Calculated properties

[rVV10] TiSnPt2Se8 (P2/m): atomic volume = 23.5 A^3/atom
[DFT-r2SCAN] Sb2O2Se (I4/mmm): atomic volume = 16.9 A^3/atom
[DFT-PBEsol] LaTa2Ru3 (P4/mmm): atomic volume = 17.5 A^3/atom
[r2SCAN+D3(BJ)-ATM] LaGaOSe2 (Pbcm): atomic volume = 20.2 A^3/atom
[HISS] ordered La3As1.5P0.5 (Cm), uniaxially strained by +1% along [100]: atomic volume = 33.7 A^3/atom
[r2SCAN-L] HgTe (F-43m): atomic volume = 36.4 A^3/atom [experiment: volume = 34.01 Å³/atom (diffraction)]
[MACE-MPA-0+D3(BJ) (machine-learned potential)] Lu2O2Se (P-3m1): atomic volume = 15.8 A^3/atom
[DFT-PBEsol] Mo2C (R-3m): atomic volume = 12.1 A^3/atom
[DFT-PBEsol] HfS (P63/mmc): atomic volume = 16.5 A^3/atom
[MACE-MPA-0 (machine-learned potential)] PbTe (P63/mmc), (11-20) biaxial strain, ε = -2.4%: atomic volume = 35.0 A^3/atom [experiment: unstrained PbTe (Fm-3m): volume = 33.90 Å³/atom (diffraction)]
[DFT-PBEsol] HfTi2Mo (Immm): atomic volume = 17.3 A^3/atom
[DFT (LDA)] ordered PtSe1.5Te0.5 (P3m1), 1 GPa: atomic volume = 19.9 A^3/atom
[PET-OMAD-S (machine-learned potential)] ordered GaAs0.5Sb0.5 (R-3m): atomic volume = 20.9 A^3/atom
[optB88-vdW] KPF6 (R-3): atomic volume = 12.7 A^3/atom [experiment: KPF6 (Pa-3): volume = 14.32 Å³/atom (diffraction)]
[SOGGA] CdZn3Se2Te2 (Pm), (010) biaxial strain, ε = -2.4%: atomic volume = 25.6 A^3/atom
[DFT-PBEsol] YScSi (I4/mmm): atomic volume = 22.1 A^3/atom
[PET-MAD-S 1.6 (machine-learned potential)] Cd6SeTe5 (Pmm2): atomic volume = 34.1 A^3/atom
[DFT-r2SCAN] ordered InP0.75Sb0.25 (P3m1): atomic volume = 28.0 A^3/atom
[DFT-HSE06] Li2Hg2PSb (R3m), uniaxially strained by -0.5% along [1-100]: atomic volume = 21.8 A^3/atom
[DFT-PBEsol] ScMn2Si2 (I4/mmm) (remark: doubtful: it relaxed to a cell whose proportions differ from the given one's by over 8%): atomic volume = 14.1 A^3/atom
[DFT-r2SCAN] CoPd5 (P-62m) (remark: doubtful: the run may have ended in a false, metastable or unconverged electronic or spin state): atomic volume = 14.5 A^3/atom
[PET-OMAD-S (machine-learned potential)] NaPS3 (Immm): atomic volume = 23.4 A^3/atom
[rev-vdW-DF2] rhombohedral BN, (0001) biaxial strain, ε = +2%: atomic volume = 9.2 A^3/atom [experiment: unstrained BN (F-43m): volume = 5.91 Å³/atom (diffraction)]
[DFT-r2SCAN] InGa2BP4 (R3m), (0001) biaxial strain, ε = -0.5%: atomic volume = 19.2 A^3/atom